{"formula": "TiGe2", "sg": "#180", "xc": "r2SCAN", "volume per atom [Å^3/atom]": 15.8, "expt.": "TiGe2 (Fddd): volume = 15.97 Å³/atom (diffraction)"}
{"formula": "ZnHfN2", "sg": "#26", "xc": "PBEsol", "shear modulus μ [GPa]": 46, "Young's modulus E [GPa]": 125}
{"formula": "Mg5Pt5Sb", "sg": "#156", "xc": "r2SCAN+rVV10", "calculated density [g/cm³]": 10.98, "decomposition energy ΔEd (compound minus competing phases) [meV/atom]": 53, "cohesive energy [eV/atom]": 4.66, "Fermi-level density of states [per eV per atom]": 0.32}
{"formula": "NbTeOF7", "sg": "#8", "xc": "r2SCAN+rVV10", "heat of formation [eV/atom]": -2.75}
{"formula": "Li2Si", "sg": "#166", "xc": "r2SCAN", "√⟨v_F²⟩ [10⁵ m/s]": 8.06}
{"formula": "CsDySb2Te5(001) slab", "sg": "#62", "xc": "r2SCAN+rVV10", "remark": "4f levels left out", "IP [eV]": 5.13}
{"formula": "TiCr2SiB4(111) slab", "sg": "#47", "xc": "r2SCAN", "surface energy per unit area [J m-2]": 2.31}
{"formula": "Ga3OCl5(1-20) slab", "sg": "#2", "xc": "r2SCAN+rVV10", "surface energy per unit area [J m-2]": 0.18}
{"formula": "Sr2Mg2Ge3", "sg": "#63", "xc": "r2SCAN", "minimum directional plasma frequency [eV]": 1.05, "maximum plasma frequency over all directions [eV]": 2.25, "plasma frequency ωp along a [eV]": 2.25, "plasma frequency along the b axis [eV]": 1.05, "unscreened plasma frequency along c [eV]": 1.38, "√⟨v_F²⟩ [10⁵ m/s]": 3.35}
{"formula": "Fe3Ni3B2(110) slab", "sg": "#4", "xc": "r2SCAN", "surface energy per unit area [J m-2]": 2.40}
{"formula": "Mg6Sn2Sb(0001) slab", "sg": "#164", "xc": "r2SCAN", "surface energy per unit area [J m-2]": 0.53}
{"formula": "VSbO5", "sg": "#14", "case": "gap: HSE06, wavelength: 248, period: 100, width: 30, height: 150", "xc": "Meep, on r2SCAN with the gap of HSE06", "WGP extinction ratio at 248 nm [dB]": 29.3, "WGP transmittance at 248 nm [%]": 45}